Calculated properties

* InGa3Te8Cl12 (space group R32, no. 155): r2SCAN+rVV10 volume 32.1 Å³/atom
* A-site-ordered perovskite NdCu3Fe4O12: r2SCAN+U volume 10.1 Å³/atom [expt.: volume 10.06 Å³/atom (100 K, diffraction)]
* Be4SnS4 (space group Pm, no. 6), non-spin-polarized: r2SCAN+rVV10 volume 16.1 Å³/atom
* LaThC (space group P3m1, no. 156): r2SCAN+rVV10 volume 25.8 Å³/atom